Compound & Space group & Case & experimental value & Theory & Volume [Å³/atom] \\
\hline
KSbS2 & R-3m & - & - & DFT-PBE & 26.6 \\
In$_{3}$PSb$_{2}$ & I-4m2, #119 & ε$_{biax}$ = +1.5% in the (001) plane & - & PET-MAD-S 1.6 (machine-learned potential) & 32.0 \\
AlBP$_{2}$ & P-3m1, #164 & - & - & optB86b-vdW & 13.9 \\
Sr$_{2}$ZrTiO$_{6}$ & Fm-3m, #225 & ε$_{biax}$ = -2% in the (111) plane & - & DFT-PBEsol & 12.6 \\
PbAl$_{2}$ZrO$_{6}$ & I-42m, #121 & at a pressure of 15 GPa & - & CHGNet 0.3.0+D3(BJ) (machine-learned potential) & 9.8 \\
AuS & Fm-3m, #225 & - & - & MACE-MPA-0 (machine-learned potential) & 18.3 \\
W$_{2}$Se$_{3}$Te & Pmc2$_{1}$, #26 & - & - & PBE+D3(BJ) & 21.0 \\
wurtzite GaN & P6$_{3}$mc, #186 & ε$_{biax}$ = +1.5% in the (11-20) plane & unstrained GaN (P63mc): volume = 11.52 Å³/atom (diffraction) & GFN1-xTB (tight binding) & 13.2 \\
NbMoN$_{2}$ & Imm2, #44 & ε$_{biax}$ = +3% in the (001) plane & - & DFT-r2SCAN & 10.9 \\
MoN & P6$_{3}$/mmc, #194 & ε$_{biax}$ = +2% in the (0001) plane & unstrained MoN (P63mc): volume = 10.01 Å³/atom (diffraction) & DFT (LDA) & 9.9 \\
Zr$_{2}$InC MAX phase & P6$_{3}$/mmc, #194 & ε$_{biax}$ = -1% in the (0001) plane & - & DFT-PBEsol & 17.7 \\
NbWO$_{4}$ & Pmn2$_{1}$, #31 & - & - & DFT-r2SCAN & 11.4 \\